Simulation summary

YZn3 [Pnma, no. 62] by r2SCAN meta-GGA -> lattice constant a 6.634 Å, lattice constant b 4.339 Å, lattice constant c 10.02 Å, density 6.563 g/cm³, mean distance to the nearest neighbour 2.654 Å, shortest distance between two atoms 2.541 Å; vs measured: a = 6.69, b = 4.405, c = 10.111 Å (diffraction, on the paper's own axes)
O6PdPt2Sr [Cmmm, no. 65], Cu_i[0], 30-atom cell by r2SCAN meta-GGA -> largest shift of a host atom 0.902 Å
hexagonal BaBr2, (10-10) face, 14.6 Å film by r2SCAN meta-GGA -> surface energy 0.24 J/m2
AlB2-type WB2 [P6/mmm] by MACE-MPA-0 (machine-learned potential) -> shear modulus (Hill average) 140.0 GPa, Young's modulus (Hill average) 355.9 GPa, elastic constant C11 544.2 GPa, elastic constant C12 133.9 GPa, elastic constant C13 143.0 GPa, elastic constant C33 419.3 GPa
Al8NbPt6 [Cm, no. 8], middle pair by r2SCAN meta-GGA -> density of states within about 0.4 eV of the Fermi level 0.269 states/eV per atom, interaction energy of the pair (negative for attraction) -0.845 eV
Mg2Cd2S3Te [P3m1], (11-20) surface, 8.4 Å film by HSE06 hybrid DFT -> calculated smallest direct gap 2.615 eV
Ni8ZnSi2 [Immm], (010) surface, 9.3 Å film by r2SCAN meta-GGA -> surface energy 2.34 J/m2
In3Ni5Sn2 [Cmcm, no. 63], (010) face, 12.7 Å film by HSE06 hybrid DFT (remark: doubtful: it includes the strain energy of another functional's geometry) -> surface energy 1.32 J/m2
ordered In0.5Ga0.5S [C2/c, no. 15], (100) face, 11.7 Å film by HSE06 hybrid DFT -> electron affinity 4.96 eV
S4Ta3 [P63/m, no. 176], Se_S (6-fold site), 1 in 16 by HSE06 hybrid DFT -> density of states within about 0.4 eV of the Fermi level 0.297 states/eV per atom
Rh5V, (010) thin film, about 11 Å thick by DFT (PBEsol) -> lattice constant a 3.764 Å, lattice constant b 3.781 Å, mean distance to the nearest neighbour 2.566 Å, height between the outermost atoms 9.154 Å
Ag2Ca2CoO2S2 [I4/mmm, no. 139] by DFT (PBEsol) (remark: doubtful) -> largest spin moment on one atom 1.716 μB
Al2Ni2Y [I4/mmm, no. 139], (100) face, 7.9 Å film by DFT-LDA -> calculated band gap 0.00 eV
Ba6SSe5 [C2/m, no. 12], Sb_Se (site 2 of 3), 1 in 20 by PET-OMat-S (machine-learned potential) -> substitution energy 2.92 eV
Al2C5Si2Zr2 [R-3m, no. 166], Si_Zr[0], 33-atom cell, from the pure elements by HSE06 hybrid DFT (remark: doubtful: it includes the strain energy of another functional's geometry) -> defect formation energy 4.18 eV
PdTa2Ti5 [Fmm2, no. 42], Va_Ti[0] (site 1 of 3), 32-atom cell by HSE06 hybrid DFT -> density of states within about 0.4 eV of the Fermi level 0.902 states/eV per atom
C54 Al2Ru by LAK -> calculated widest gap near the Fermi level 0.278 eV, calculated gap between filled and empty levels 0.278 eV; vs measured: band gap 0.3 eV (polycrystal, 95% dense, Arrhenius fit of resistivity above 500 K)
TiPdNiAl [F-43m] by SevenNet-l3i5 (machine-learned potential) -> elastic constant C11 146.2 GPa, elastic constant C12 148.0 GPa, elastic constant C44 51.15 GPa
ordered InP0.8As0.2 [C2/m, no. 12], Va_In[0] (site 1 of 3), 30-atom cell, from the pure elements by DFT-LDA (remark: doubtful: it includes the strain energy of another functional's geometry) -> defect formation energy 2.38 eV
Ba2O [P4/nmm, no. 129] by AM05 -> calculated band gap 0.00 eV
Ga2La3Rh4 [C2/m, no. 12], (010) face, 8.4 Å film by HSE06 hybrid DFT (remark: doubtful: it includes the strain energy of another functional's geometry) -> surface energy 1.18 J/m2
Mg2CdHgSe4 [Cm] by DFT (PBEsol) -> energy of formation -0.80 eV/atom
Al4Ga2Pd3Ru3 [C2/m, no. 12] by PET-OMAD-S (machine-learned potential) -> energy of formation -0.75 eV/atom
S2Sb, Bi_S (next to 1 Sb) in a sheet, 1 in 20 by HSE06 hybrid DFT (remark: doubtful: the cells may differ in a second way, such as a distortion that only some of them made, so their differences needn't come from the stated change) -> electron affinity 4.54 eV
YZn9Zr2 [C2/m, no. 12], Ta_Zr, 1 in 6 by HSE06 hybrid DFT -> density of states within about 0.4 eV of the Fermi level 0.503 states/eV per atom
ordered Sn0.3Ge0.1Si0.6 [Cm, no. 8], P_Si (site 3 of 6), 1 in 18 by r2SCAN meta-GGA (remark: doubtful) -> net spin moment of the cell 0.374 μB, largest spin moment on one atom 0.036 μB
Ag5Sn [Cmmm], (010) surface, 18.1 Å film by r²SCAN+D3(BJ) -> density of states within about 0.2 eV of the Fermi level 0.343 states/eV per atom
N4Ti2VZr [F222, no. 22], Ti_V[0], 32-atom cell by HSE06 hybrid DFT -> density of states within about 0.4 eV of the Fermi level 0.245 states/eV per atom, spin polarisation near the Fermi level -6.72 %, net spin moment of the cell 1.271 μB, largest spin moment on one atom 1.950 μB
Co5Ge4HfPd [Amm2, no. 38] by HSE06 hybrid DFT -> calculated band gap 0.00 eV
F6TiZn [Fm-3m, no. 225], Zn_Ti[0], 32-atom cell, from the pure elements by r2SCAN meta-GGA (remark: doubtful: a reported test of magnetic order or of stability may not show what is said of it) -> defect formation energy 11.62 eV
AuMgY2 [P4/mmm, no. 123] by HSE06 hybrid DFT -> density of states within about 0.2 eV of the Fermi level 0.591 states/eV per atom, mean Fermi velocity 5.078 10⁵ m/s
Ga7N3As4 [R3], P substituting for N, 1 in 6 by mBEEF -> calculated widest gap near the Fermi level 0.549 eV, calculated gap between filled and empty levels 0.549 eV